Computed values

## Sr6IrPt in P-31c, No. 163, neutral Pt antisite on the Ir site, simulation box of 32 atoms
SCAN+rVV10 results
DOS within ~0.4 eV of EF: 0.592 states/eV per atom

## Co7Pt in Fm-3m, No. 225
MEAM (force field) results
ΔH_mix from the Fm-3m end members Co and Pt: -13.21 meV per atom
Hill-averaged Poisson ratio: 0.323
longitudinal sound velocity vl (polycrystalline): 5.617 km s⁻¹
polycrystalline transverse sound velocity: 2.874 km s⁻¹
Debye temperature from elastic constants: 417.7 K

## TlCdBr3 in Pnma, No. 62, (001) surface plane, t_film = 7.6 Å
HISS results
calculated smallest direct gap: 4.685 eV

## BaCa in P4/nmm
WC results
DOS within ~0.2 eV of EF: 1.218 states/eV per atom
⟨vF⟩: 2.127 10⁵ m/s

## SrPdAs in P63/mmc, No. 194
hybrid DFT (HSE06) results
remark: doubtful
DOS within ~0.4 eV of EF: 0.339 states/eV per atom

## CsAuF6 in R-3m, No. 166
HSE12 results
calculated band-gap energy: 5.32 eV

## Ba3Ti2S7 in I4/mmm, No. 139, Te-for-S substitution (site 3 of 3), on 1 of 14 sublattice sites
DFT (r2SCAN) results
mean dopant-site bond length (CN = 2): 2.682 Å
relative variation of the volume per atom: 3.586 %

## CaIrNi in C2/m, neutral Ni vacancy, 36-atom cell, from the pure elements
DFT-PBEsol results
defect formation enthalpy ΔHf: 1.54 eV

## Ca2BiAs in P4/mmm, No. 123
DFT (r2SCAN) results
DOS within ~0.4 eV of EF: 0.396 states/eV per atom

## LaAlO3 in Imma, No. 74
DFT (r2SCAN) results
electron effective mass: 0.62 m_0

## ordered Cd0.2Hg0.8Se0.6Te0.4 in Cm, No. 8, neutral Hg vacancy (site 1 of 4), supercell size: 30 atoms, reference: pure elements
DFT-PBEsol results
remark: doubtful
defect formation enthalpy ΔHf: 1.80 eV

## Y2HfGa2, (100)-cut slab, approximately 14 Å thick, indexed in the ordered unit cell, with Pb on the outermost Ga sites
hybrid DFT (HSE06) results
DOS within ~0.2 eV of EF: 0.780 states/eV per atom

## Sr3Sc4O9 in R3, No. 146
RS-DDH results
calculated widest gap in the density of states around EF: 5.789 eV
calculated E_LUMO − E_HOMO: 5.789 eV

## FeCoNi in P4/mmm, No. 123
MACE-MPA-0 (machine-learned potential) results
remark: without LO-TO splitting
ω_max(Γ): 242 cm-1

## CuIn5S4Se4 in P-42m, No. 111, neutral Se vacancy, supercell size: 28 atoms, reference: pure elements
DFT (r2SCAN) results
defect formation enthalpy ΔHf: 1.98 eV

## NbVRu2 in P4/mmm, No. 123, (110) surface plane, t_film = 6.2 Å
DFT (r2SCAN) results
surface energy: 2.80 J/m^2

## Ba3Ti2SnO9 in Cmm2, neutral Sn-on-Ti antisite, 30-atom cell, from the pure elements
SOGGA results
remark: doubtful: it includes the strain energy of another functional's geometry
defect formation enthalpy ΔHf: 4.43 eV

## double perovskite Ca2FeOsO6 in P21/c, No. 14, neutral interstitial F atom, simulation box of 40 atoms
hybrid DFT (HSE06) results
remark: doubtful
calculated widest gap in the density of states around EF: 0.796 eV
calculated E_LUMO − E_HOMO: 0.796 eV
total magnetization of the cell: 9 μB
maximum spin magnetic moment on a single atom: 4.163 μB
experiment: undoped Ca2FeOsO6 (P21/c): band gap 1.2 eV

## NiAu2Zn3 in P4/mmm, No. 123, (110) surface plane, t_film = 8.5 Å
DFT-PBEsol results
surface energy: 1.21 J/m^2

## ordered ZnSe0.5Te0.25S0.25 in Pm, No. 6
hybrid DFT (HSE06) results
calculated band-gap energy: 1.72 eV

## HfFe4Ge6 in I-42m, No. 121, (001) surface plane, t_film = 13.0 Å
DFT-PBEsol results
work function: 5.05 eV

## ordered Sr0.75Ca0.25S in P4/mmm, No. 123, (110) surface plane, t_film = 14.7 Å
r²SCAN+D3(BJ)-ATM results
IP: 4.78 eV

## rock salt PbSe, Si-for-Pb substitution, 25% Si substitution
r²SCAN+rVV10 results
lattice parameter along the a axis: 6.079 Å
mean dopant-site bond length (CN = 6): 3.043 Å
relative variation of the volume per atom: -3.529 %

## Y3Ag3Ga8 in C2/m, No. 12, Lu-for-Y substitution (17-fold site), on 1 of 6 sublattice sites
hybrid DFT (HSE06) results
substitution energy: 0.36 eV